DFT results

With r2SCAN+rVV10, we obtain for PdSO3 (C2/m) a volume per atom of 14 Å³/atom. Calculations on TlGd₂CuSe₄ (Cmcm) with r2SCAN+rVV10 yield a volume per atom of 26 Å³/atom. With HSE06+D3, we obtain for SbB₃₁N₃₂ (Imm2) a volume per atom of 9 Å³/atom. With r²SCAN, we obtain for Ce₆TaO₁₂ (R-3) a volume per atom of 15 Å³/atom. With r²SCAN, we obtain for NbMo₂ (Fmmm) a volume per atom of 16 Å³/atom. Calculations on LaAlGe (I41md) with r2SCAN+rVV10 yield a volume per atom of 23 Å³/atom. In the lab, LaAlGe (I41md) shows a volume of 23.23 Å³/atom (diffraction). With r2SCAN+rVV10, we obtain for fcc Rh (spin polarization neglected) a volume per atom of 14 Å³/atom. Experiment gives Rh (Fm-3m) a volume of 13.75 Å³/atom (diffraction). Calculations on TcRu (P-6m2) with r²SCAN yield a volume per atom of 14 Å³/atom. Calculations on Ba₈Sr₇NdBi₈In₈O₄₈ (P1) with PBEsol yield a volume per atom of 15 Å³/atom. Calculations on CeCoGa (C2/m) with r²SCAN yield a volume per atom of 18 Å³/atom. Calculations on Hg₈Tl (I4/mmm) with r2SCAN+rVV10 yield a volume per atom of 26 Å³/atom. With r²SCAN, we obtain for Pb₃CuGe₅O₁₄ (C2/c) a volume per atom of 14 Å³/atom. Calculations on ZnInPS (R3m) with HSE06 yield a volume per atom of 23 Å³/atom. Calculations on HfWRe (Cmcm) (spin polarization neglected) with r²SCAN yield a volume per atom of 17 Å³/atom. With r2SCAN+rVV10, we obtain for Sn₃Bi₂Sb₆ (R-3m) a volume per atom of 31 Å³/atom. Calculations on LaRhGe₃ (I4mm) with PBEsol yield a volume per atom of 19 Å³/atom. With HSE06, we obtain for Pb8Ti7NbO24 (Pm-3m) a volume per atom of 12 Å³/atom. Calculations on YPd₂Sn (Fm-3m) with r²SCAN yield a volume per atom of 19 Å³/atom. Measurements on YPd2Sn (Fm-3m) find a volume of 18.96 Å³/atom (diffraction). Calculations on Cu₂MnTe₂ (R-3m) with r²SCAN yield a volume per atom of 21 Å³/atom. With r²SCAN, we obtain for Y₂Bi₂O₇ (P2₁) a volume per atom of 15 Å³/atom. With r2SCAN+rVV10, we obtain for ordered CdSe₀.₂₅S₀.₇₅ (P-43m) a volume per atom of 26 Å³/atom. With r²SCAN, we obtain for NaCl-type YC (spin polarization neglected) a volume per atom of 16 Å³/atom. Calculations on ordered Mg₀.₅Cd₀.₅Se₀.₅S₀.₅ (P3m1) with r²SCAN yield a volume per atom of 26 Å³/atom. With HSE06+D3, we obtain for Pb2Sb2Te4S (P-3m1) a volume per atom of 30 Å³/atom. Calculations on ε-Cu3Sb (Pmmn) with r²SCAN yield a volume per atom of 15 Å³/atom. With r²SCAN, we obtain for LiNi4O5 (C2/m) a volume per atom of 9 Å³/atom. With r²SCAN, we obtain for Y₇RhZr₈N₁₆ (P-1) a volume per atom of 13 Å³/atom. With r²SCAN, we obtain for Zr3Ta2Ga3 (P63/mcm) a volume per atom of 19 Å³/atom. With HSEsol, we obtain for Sc₇In₈TiSe₁₆ (C2/m) a volume per atom of 24 Å³/atom. Calculations on Ru2VIn (Fm-3m) with HSE06 yield a volume per atom of 15 Å³/atom. Calculations on MgSiSbP (I2₁2₁2₁) with r²SCAN yield a volume per atom of 25 Å³/atom. Calculations on Cr5Si (P-3m1) with r²SCAN yield a volume per atom of 12 Å³/atom.